DFT-PBE predicts that ordered BaZr0.5Ti0.5O3 [P4/mmm] has a lattice constant a of 5.817 Å, a lattice constant c of 4.150 Å, a density of 6.028 g/cm³, a mean distance to the nearest neighbour of 2.201 Å, a shortest distance from Ti to its first shell of neighbours of 1.993 Å and a longest distance from Ti to its first shell of neighbours of 2.075 Å.
SevenNet-l3i5 (machine-learned potential) gives Fe6CoPt [P4/mmm] (-1.2% uniaxial deformation along [110]) a volume of 12.1 Å³ per atom.
Experiment gives ZnSb (Pbca) a volume of 24.41 Å³/atom (diffraction). r²SCAN+rVV10 gives orthorhombic ZnSb [Pbca] a volume of 24.0 Å³ per atom.
In experiments on In5Cl9 (R-3c), a = 12.343, c = 17.831 Å (diffraction). DFT-PBEsol gives In5Cl9 [R-3c] a lattice constant a of 12.24 Å, a lattice constant c of 17.41 Å, a density of 3.942 g/cm³, a mean distance to the nearest neighbour of 2.651 Å, a shortest distance from Cl to its first shell of neighbours of 2.426 Å and a longest distance from Cl to its first shell of neighbours of 2.647 Å.
LAK predicts that IrCuAl3 [P3m1] has a density of states within about 0.2 eV of the Fermi level of 0.192 states/eV per atom.
DFT (r2SCAN) predicts that ZrSn2SiO8 [Cmm2] has a calculated smallest direct gap of 2.670 eV.
As measured, unstrained LaRhGe3 (I4mm) has a = 4.42, c = 10.046 Å (300 K, neutron powder diffraction). DFT (r2SCAN) predicts that LaRhGe3 [I4mm] ((110)-plane biaxial strain: -1.2%) has a lattice constant a of 4.435 Å, a lattice constant c of 9.958 Å, a density of 7.796 g/cm³, a mean distance to the nearest neighbour of 2.576 Å, a shortest distance from Ge to its first shell of neighbours of 2.396 Å and a longest distance from Ge to its first shell of neighbours of 2.713 Å.
WC predicts that Sc5AlN6 [R32] has a calculated smallest direct gap of 1.611 eV.
revPBE predicts that rock-salt VN [Fm-3m] (on the lattice of TiN) has a net moment of 0.00 μB per atom.
DFT-PBEsol predicts that TaVSe5 [Pmc2_1] has a net moment of 0.11 μB per atom.
DFT (LDA) predicts that Co3Fe [Pm-3m] has a net moment of 1.59 μB per atom.
SCAN predicts that YbMg2SbBi [P3m1] has a mean electron mass of 0.25 electron masses.